{"formula": "BaCaFe4O7", "sg": "Cc", "case": "double counting: fixed, bands: pbesol, kelvin: 600", "xc": "PBEsol+DMFT at 600 K with a fixed double counting", "magnetic ions' share of the states at the poorer edge of the gap by DMFT, taken as 0 if there is no gap or a wide band sets it [%]": 0.00}
{"formula": "Zn2PN3", "sg": "Cmc21", "xc": "HSE06", "calculated band gap [eV]": 4.17, "measured": "band gap 3.7 eV (powder, diffuse reflectance)"}
{"formula": "Ag4TeSe2", "sg": "C2/m, #12", "xc": "r²SCAN", "volume [Å³/atom]": 24.7}
{"formula": "Ni4SnSb12", "sg": "Im-3", "xc": "r²SCAN", "net magnetic moment [μB/atom]": 0.00}
{"formula": "NbMnSi (niobium manganese silicide)", "sg": "P-62m, #189", "xc": "PBEsol+DMFT at 600 K with a fixed double counting", "magnetic ions' share of the states at the poorer edge of the gap by DMFT, taken as 0 if there is no gap or a wide band sets it [%]": 0.00}
{"formula": "IrVO5 (iridium vanadium oxide)", "sg": "C2/c, #15", "xc": "r2SCAN+U", "volume [Å³/atom]": 13.1}
{"formula": "pyrite-type OsS2", "sg": "Pa-3, #205", "xc": "r²SCAN", "density [g/cm³]": 9.42, "energy above competing phases [meV/atom]": -496, "cohesive energy [eV/atom]": 5.17, "measured": "density 9.47 g/cm³ (cubic), cohesive energy 5.11 eV per atom (heats of formation)"}
{"formula": "Li2SbS3", "sg": "P-1", "case": "(100) surface", "xc": "r²SCAN", "surface energy [J/m2]": 0.27}
{"formula": "Al2SeS2", "sg": "Cc", "xc": "r2SCAN+rVV10", "volume [Å³/atom]": 22.7}
{"formula": "xenotime YPO4", "xc": "G0W0 with spin-orbit coupling", "calculated band gap [eV]": 9.25, "measured": "band gap 8.1 eV"}
{"formula": "Y12Co5Bi intermetallic", "sg": "Immm, #71", "xc": "r²SCAN", "remark": "the magnetic order is undecided", "largest atomic moment [μB]": 1.52, "magnetisation [T]": 0.00, "size of the spin polarisation at Fermi level [%]": 0.00, "lead of parallel spins over the best other order [meV per magnetic atom]": -9}
{"formula": "Ag4Bi2O5 (silver bismuth oxide)", "sg": "Pnna, #52", "case": "(100) face", "xc": "r²SCAN", "surface energy [J/m2]": 0.46}
{"formula": "Sr2La2CoW2O12", "sg": "R-3m", "xc": "r2SCAN+U", "remark": "the magnetic order is undecided", "net magnetic moment [μB/atom]": 0.16}
{"formula": "SrNiGe2 (strontium nickel germanide)", "sg": "Cmcm, #63", "xc": "r²SCAN", "density [g/cm³]": 6.13, "energy above competing phases [meV/atom]": -8, "cohesive energy [eV/atom]": 4.10, "states at Fermi level [per eV per atom]": 0.51}
{"formula": "L12-ordered Ni3Co", "xc": "r²SCAN", "net magnetic moment [μB/atom]": 1.04, "measured": "Co0.25Ni0.75 (alloy, Fm-3m): saturation moment per atom 0.89 μB"}
{"formula": "FeIr4Al5 intermetallic", "sg": "P4/mmm, #123", "xc": "r²SCAN", "net magnetic moment [μB/atom]": 0.00}
{"formula": "CaCN2", "sg": "R-3m, #166", "xc": "r²SCAN", "formation energy [eV/atom]": -1.02, "measured": "formation enthalpy -83.8 kcal/mol (298 K)"}
{"formula": "Sr3CaO4", "sg": "Pm-3m", "xc": "r²SCAN", "density [g/cm³]": 4.64, "energy above competing phases [meV/atom]": 37, "cohesive energy [eV/atom]": 5.35}
{"formula": "Sr4NiRe2O12 (strontium nickel rhenium oxide)", "sg": "R-3m, #166", "xc": "HSE06", "calculated band gap [eV]": 3.07}
{"formula": "V2Mn4Al3 intermetallic", "sg": "P-3m1, #164", "xc": "r²SCAN", "density [g/cm³]": 5.32, "energy above competing phases [meV/atom]": 15, "cohesive energy [eV/atom]": 4.01, "states at Fermi level [per eV per atom]": 0.44}
{"formula": "SrCa2P2 (strontium calcium phosphide)", "sg": "P-3m1, #164", "xc": "a learned potential, harmonic, on a structure that the potential relaxed and DFT didn't", "lowest optical phonon at Γ (negative if imaginary) by a learned potential [cm⁻¹]": 113, "highest phonon at Γ without the LO shift by a learned potential [cm⁻¹]": 275, "lowest phonon among the waves that double the cell (negative if imaginary) by a learned potential [cm⁻¹]": 70, "most imaginary phonon (negative, or 0 if there is none) by a learned potential [cm⁻¹]": 0, "top of the phonon spectrum by a learned potential [cm⁻¹]": 338, "mean phonon frequency by a learned potential [cm⁻¹]": 182}
{"formula": "TaN", "sg": "P-62m", "case": "(21-30) surface", "xc": "r²SCAN", "surface energy [J/m2]": 3.07}
{"formula": "NdCrO3 (neodymium chromium oxide)", "sg": "Pnma, #62", "xc": "r2SCAN+U", "volume [Å³/atom]": 11.6, "measured": "volume 11.33 Å³/atom (diffraction)"}
{"formula": "PbCuF6", "sg": "P-1", "xc": "HSE06", "calculated band gap [eV]": 2.79}
{"formula": "Mg3TeO6", "sg": "R-3, #148", "xc": "r²SCAN", "tensile strain at the peak stress [%]": 14, "ideal tensile strength along c [GPa]": 21.1}
{"formula": "LaTh2Si6 (lanthanum thorium silicide)", "sg": "I41/amd, #141", "case": "(114) face", "xc": "r²SCAN", "surface energy [J/m2]": 0.89}
{"formula": "CrTiSe4 (chromium titanium selenide)", "sg": "P2/m, #10", "xc": "r²SCAN", "net magnetic moment [μB/atom]": 0.40}
{"formula": "Ta11Al4 intermetallic", "sg": "P2/m, #10", "xc": "r²SCAN", "bulk modulus [GPa]": 185}
{"formula": "ordered PtSe0.5S0.5", "sg": "P-4m2, #115", "xc": "HSE06", "net magnetic moment [μB/atom]": 0.00}
{"formula": "LiMnVO4 (lithium manganese vanadium oxide)", "sg": "Cmcm, #63", "xc": "spin-polarised G0W0 from HSE06 (with r2SCAN+U's spin-orbit coupling added)", "splitting of the conduction edge between the spins by G0W0 from HSE06 with spin-orbit coupling [eV]": 0.00, "band gap by G0W0 from HSE06 with spin-orbit coupling [eV]": 4.13, "margin from the conduction edge up to the lowest empty d level by G0W0 from HSE06 with spin-orbit coupling [eV]": 0.00}
{"formula": "Sr5Ti5O13 (strontium titanium oxide)", "sg": "P4/m, #83", "xc": "r²SCAN", "density [g/cm³]": 4.94, "energy above competing phases [meV/atom]": 48, "cohesive energy [eV/atom]": 6.25, "states at Fermi level [per eV per atom]": 0.16}
{"formula": "orthorhombic Ni3As2O8", "xc": "PBEsol+DMFT at 600 K, paramagnetic", "largest instantaneous local moment along one axis by DMFT [μB]": 1.91, "paramagnet's largest lasting local moment along one axis by DMFT [μB]": 1.88, "gap of the paramagnet by DMFT [eV]": 4.1}